According to r²SCAN+rVV10, orthorhombic BiSbSe3 in Pnma has a volume of 28.0 Å³/atom.
At the hybrid DFT (HSE06) level, ScIrO4 in P21/c shows a calculated least direct gap of 1.34 eV.
In experiments on Cu3SbSe4 (I-42m), the formation enthalpy is -178 kJ/mol (at 298 K, by electromotive force measurements). According to the RPA on formation and cohesion (on r²SCAN's orbitals), famatinite-type Cu3SbSe4 has a cohesive energy by the RPA of 2.97 eV per atom and a formation energy by the RPA of -0.22 eV per atom.
According to DFT (r2SCAN), face-centered cubic Sm (remark: 4f moments left out) has a net magnetic moment of 0.00 μB/atom.